Simulation summary

Compound; Space group; System; Method; Remark; Theoretical band gap [eV]; experiment
V2SiN2S2; P-6m2; (11-20)-oriented surface, slab thickness = 7.5 Å; r²SCAN; doubtful: the gap is so narrow that the bands may be crossed or inverted; 0.08; -
Pt2FeZr5; Pbam; (100)-oriented surface, slab thickness = 10.7 Å; N12; -; 0.00; -
CuAgYLa; -; (110) film, ≈8 Å thick, Ag → Zn substitution at the outermost Ag sites; HSE; -; 0.00; -
FeNi4Al; C2/m; (100) surface, 11.4 Å film; GGA-PBEsol; -; 0.00; -
InCsBr3; P-1; (001)-oriented surface, slab thickness = 8.7 Å; HSE; -; 3.77; -
Ru2OsFeTa12; Cm; -; optPBE-vdW; -; 0.00; -
InAlSb2; R3m; (11-20) surface, 11.2 Å film; HSE06@PBE; -; 1.11; -
ZnMgSi2O6; C2/c; -; HSE12; -; 6.54; -
Al2InBAs4; R3m; (11-20)-oriented surface, slab thickness = 7.9 Å; HSE; -; 1.47; -
CuAuRb2Te2; -; (100) film, about 8 Å thick, orientation given in the ordered crystal's axes, with cesium in place of the outermost rubidium; PBEsol+SOC; -; 1.07; -
Co3Rh2; I4/mmm; (101)-oriented surface, slab thickness = 7.7 Å; PBEsol+DMFT; -; 0.00; -
ZnCu2RuY4; R-3m; -; r²SCAN; -; 0.00; -
YbNi4P2; P42/mnm; (001) surface, 5.3 Å film; HSE; -; 0.00; bulk YbNi4P2 (P42/mnm): band gap = 0 eV (a metal, no gap)
Ag2AlGaTe4; P21; -; HSE12; -; 1.85; -
Al4GaAsSb4; R3m; -; vdW-DF-cx; -; 0.00; -
SrNiGe2; Cmcm; (001) surface, 8.3 Å film; LDA; -; 0.00; -
K2NiF4-type ZrBa2O4; -; (100)-oriented surface, slab thickness = 10.4 Å; r²SCAN+D3(BJ)-ATM; -; 3.10; -
Ni5CoFe4Mn2; Pmm2; -; HSE03; -; 0.00; -
CdVI4; C2/m; sheet, 2-layer; LDA; -; 0.33; -
WMo2O6; P42/mnm; (001) surface, 8.1 Å film; PBEsol+DMFT; -; 0.00; -
TiSmGe; I4/mmm; -; HSE; -; 0.00; -
NiCu3Se4; P-43m; -; TM; -; 0.00; -
AlHg2AgS4; I-42m; (100)-oriented surface, slab thickness = 14.4 Å; GGA-PBEsol; -; 1.06; -
CoPt2; Cmcm; (001) surface, 3.8 Å film; optPBE-vdW; -; 0.00; -
NiPdLaSb2; P4/nmm; (100)-oriented surface, slab thickness = 9.1 Å; r²SCAN+rVV10; -; 0.00; -
GaCu7Si2; I4/mmm; (100)-oriented surface, slab thickness = 5.9 Å; HSE; -; 0.00; -
ZrMgSe2; P6_3/mmc; (10-10)-oriented surface, slab thickness = 9.6 Å; r²SCAN; -; 0.00; -
Au3Ba6AsP2; Immm; -; HSE; -; 1.00; -
Ga3InN2As2; R3m; (11-20)-oriented surface, slab thickness = 9.1 Å; HSE; -; 0.50; -
PtCoRh4Al6; Amm2; -; HSE; -; 0.00; -
InGa4Al; C2/m; (100) surface, 10.2 Å film; r²SCAN; -; 0.00; -
AgPtZr4; P4/mmm; (110)-oriented surface, slab thickness = 9.4 Å; MS-PBEl; -; 0.00; -